DFT results

- PbHgSe2, sheet, in-plane strain: +1.5%, biaxial: HSE03 calculated smallest direct gap 0.766 eV
- Zr2RhAuSn2 [R3m]: DFT-PBEsol Θ_D (elastic) 305.7 K
- ordered ZnSe0.25Te0.75 [R3m]: PET-MAD-S 1.6+D3(BJ) (machine-learned potential) isotropic shear modulus μ (Hill approximation) 25.35 GPa, VRH Young's modulus 65.40 GPa, elastic stiffness c11 90.61 GPa, elastic stiffness c12 34.10 GPa, elastic stiffness c13 29.82 GPa, elastic stiffness c33 98.20 GPa
- Mg2Cd2ZnHgTe6 [C2], (100) biaxial strain, ε = +1%: DFT-r2SCAN volume per atom 34 Å³/atom
- rock salt rubidium chloride [Fm-3m]: MS2 (remark: without LO-TO splitting) ω_max(Γ) 117 1/cm [observed: RbCl (Fm-3m): highest zone-centre phonon 118 cm⁻¹ (film, far-infrared transmission)]
- ScBiMn2O6 [R3], +2.4% uniaxial strain along [0001]: PBE0 maximum site-projected spin moment 4.310 Bohr magnetons
- ordered Hg0.5Mg0.5Se [P3m1]: PET-MAD-S 1.6 (machine-learned potential) ΔH_f -0.9 eV per atom
- YGaTe2H2 [Pmm2]: DFT-PBEsol ΔH_f -0.4 eV per atom
- ordered Si2.5Ge0.5P4 [Pm], (010) biaxial strain, ε = -1.5%: DFT-r2SCAN calculated energy gap 0.0 eV
- hexagonal GeSb4Te7 [P-3m1], -2.4% biaxial strain in the (0001) plane, other dimensions held: rVV10 mean nearest-neighbor separation 3.036 Å, shortest Sb–X distance (X in the first shell) 3.024 Å, distance from Sb to its farthest first-shell neighbor 3.206 Å
- Tl4Ga4SSe7 [Pm]: PET-OMat-S+D3(BJ) (machine-learned potential) volume per atom 27 Å³/atom
- Sr2ZrHfO6 [P4/mbm]: DFT-PBE ΔH_f -3.4 eV per atom
- Ga2NP [P3m1], P3m1-type order, 50% pairs of dissimilar atoms: DFT-PBE E_rel (reference: P3m1 ordering, 25% unlike pairs) 18.36 meV/atom
- W2MoHfS8 [P3m1]: PBE+D3(BJ) ΔH_f -1.0 eV per atom
- Cd2YNbO6 [Fm-3m]: DFT-PBEsol crystallographic density D_x 5.994 g/cm^3, mean nearest-neighbor separation 2.169 Å, lattice parameter a 8.228 Å, average of the 12 shortest interatomic distances from the Cd site 2.911 Å
- zirconium orthosilicate (ZrSiO4) [P2_1/c]: DFT-r2SCAN ΔH_f -3.1 eV per atom [observed: ZrSiO4 (phase not stated): formation enthalpy -2022.1 kJ/mol (298 K)]